DFT results

We ran r2SCAN+rVV10 on AuScSe2 (R-3m) (no spin) and found that its cell volume per atom is 21.5 A^3/atom. When Cs2LiCr(CN)6 (Fm-3m) is calculated with DFT-r2SCAN, the formation energy from the elements is -0.25 eV atom⁻¹. We ran DFT-PBE on Nb3NiB3 (niobium nickel boride) (Cmcm) and found that its density is 7.76 g cm⁻³, its energy above the convex hull of competing phases is 18 meV atom⁻¹, its cohesion energy is 7.04 eV atom⁻¹ and its N(EF) is 0.51 per eV per atom. We ran DFT-HSE06 on CsBi2CuS4 (cesium bismuth copper sulfide) (P-3m1) and found that its theoretical band gap is 1.80 eV. When RbLu2NbO6 (rubidium lutetium niobium oxide) (C2/m) is calculated with DFT-HSE06, the theoretical band gap is 5.20 eV. We ran DFT-r2SCAN on LuFeNi (Imma) and found that its formation energy from the elements is -0.26 eV atom⁻¹. We ran DFT-r2SCAN on Be(BF4)F (Cmc21) and found that its cell volume per atom is 12.6 A^3/atom. When ThCoIn (Pnma) (no spin) is calculated with DFT-r2SCAN, the formation energy from the elements is -0.26 eV atom⁻¹. We ran DFT-r2SCAN on Na2SnGe2O7 (P-1) and found that its formation energy from the elements is -1.90 eV atom⁻¹. We ran the RPA on the volume (on PBEsol's orbitals) on villiaumite (NaF) and found that its RPA equilibrium volume is 12.31 A^3/atom. As measured, NaF (Fm-3m) has a volume of 12.44 Å³/atom (303 K, diffraction). When ZnGaAlTe4 (I-4) is calculated with DFT-HSE06, the theoretical direct band gap is 1.75 eV. We ran DFT-r2SCAN on Li4Ag2F11 (P-1) and found that its cell volume per atom is 11.9 A^3/atom.